DFT results

According to r²SCAN+rVV10, Lu2CdSe4 (space group P2/c) has a density of 6.93 g/cm³, an energy above competing phases of 44 meV/atom and a cohesive energy of 4.71 eV/atom. In the lab, Lu2CdSe4 (spinel, Fd-3m) shows a density of 6.7 g/cm³.
According to DFT (r2SCAN), GdNiIn (space group P-62m) has a formation energy of -0.51 eV per atom.
At the DFT (r2SCAN) level, TlMgCl3 (thallium magnesium chloride) (space group Pnma) shows an electronic permittivity by r2SCAN of 3.56.
According to HSE06 momentum matrix elements and transition energies, Mg in GaN has a radiative electron capture coefficient of 2.33 10⁻¹³ cm³/s.
According to hybrid DFT (HSE06), KLi2As (space group P63/mmc) has a calculated band gap of 1.01 eV.
According to DFT (r2SCAN), the (100) surface of ThNF (thorium nitride fluoride) (space group Pnma) has a surface energy of 0.99 J/m².
At the DFT (r2SCAN) level, MgAlSi (space group Pnma) shows a magnetic moment of 0.00 μB per atom.
According to DFT (r2SCAN), LaRh3B2 (10-10) (space group P6/mmm) has a surface energy of 1.99 J/m².
According to DFT (r2SCAN), an interstitial hydrogen atom in Pr3Pd6Ga2 (space group Immm) (remark: 4f moments left out) has a binding energy of one added H atom of 0.18 eV, a volume that one added H atom takes up of 3.6 Å³ and a change of the cell's net moment with one H atom added of 0.00 μB.
At the G₀W₀@r²SCAN level, cubic diamond (carbon) shows a calculated band gap by G0W0 of 5.76 eV. When it is measured, the band gap is 5.47 eV (diamond).
At the DFT (r2SCAN) level, Ni2Cu3Zn (space group P4mm) shows a volume of 11.4 Å³ per atom.
According to our DFT code (r²SCAN), GaAs incorporating 35% AlAs and 10^16.4 zinc atoms per cm³, grown at 675 °C with anion share 0.6 under a hydrogen pressure of 10^−1 bar and subsequently heat-treated at 400 °C has a log10 of the holes per cm³ of 16.39, an acceptor level of 0.0438 eV and a supersaturation of -1.25 eV.
At the r²SCAN+rVV10 level, the (001) surface of Pb(OH)Cl (space group C2/m) shows an ionization energy of 6.13 eV.
At the r²SCAN+D4 level, GaAl3Sb4 (space group P-43m) shows a volume of 29.0 Å³ per atom.
According to DFT (r2SCAN), SrO2 (space group Immm) has a density of 4.35 g/cm³, an energy above competing phases of 23 meV/atom and a cohesive energy of 4.57 eV/atom. Experimentally, SrO2 (tetragonal, I4/mmm) has a density of 4.71 g/cm³ (X-ray density).
At the r²SCAN+rVV10 level, HfSiSe (space group P4/nmm) shows a magnetic moment of 0.00 μB per atom.
According to our DFT code (PBEsol), Si: the Si(001) surface with 3 N and 2 H added, structure 5a1f06 has an energy from the start of 0.34 eV.
According to r²SCAN+rVV10, LiZn2GaO4 (space group I-4) has a formation energy of -1.94 eV per atom.
According to VASP (LDA), In displaced from its lattice site in AlP at −1% strain has a least electron energy that displaces of 476 keV, an energy of the Frenkel pair of 6.33 eV, a barrier against return of 0.478 eV and a pair's relaxation volume of -6.01 Å³.
According to DFT (r2SCAN), LiRuGe (space group R-3m) has a formation energy of -0.13 eV per atom.
At the DFT-PBEsol level, Si(110) covered with 3 atomic planes of MgS and topped with Ca shows a log10 of the density of mid-gap states of 12.87 per eV and cm² and a work of separation of 1.45 J/m².
At the VASP (PBEsol) level, Au Σ5(310) GB + 2Bi shows a boundary energy of -0.453 J/m², a work of separation of 1.12 J/m² and a boundary expansion of 2.13 Å.
According to DFT (r2SCAN), Pb2HgCdF8 (space group P4/mmm) has a volume of 15.3 Å³ per atom.
At the r²SCAN+rVV10 level, the (100) surface of PtBe5 (space group F-43m) shows a surface energy of 2.71 J/m².